Simulation summary

At the HSE06 level, cubic K3SbS3 in P213 shows a calculated smallest valence-to-conduction band separation at the same k-point of 3.65 eV and a calculated Eg^SOC of 3.51 eV.

According to HSE06, orthorhombic HgCl2 in Pnnm has a calculated smallest valence-to-conduction band separation at the same k-point of 3.95 eV. In the lab, HgCl2 (Pnma) shows an optical gap of 4.45 eV (300 K, optical absorption edge).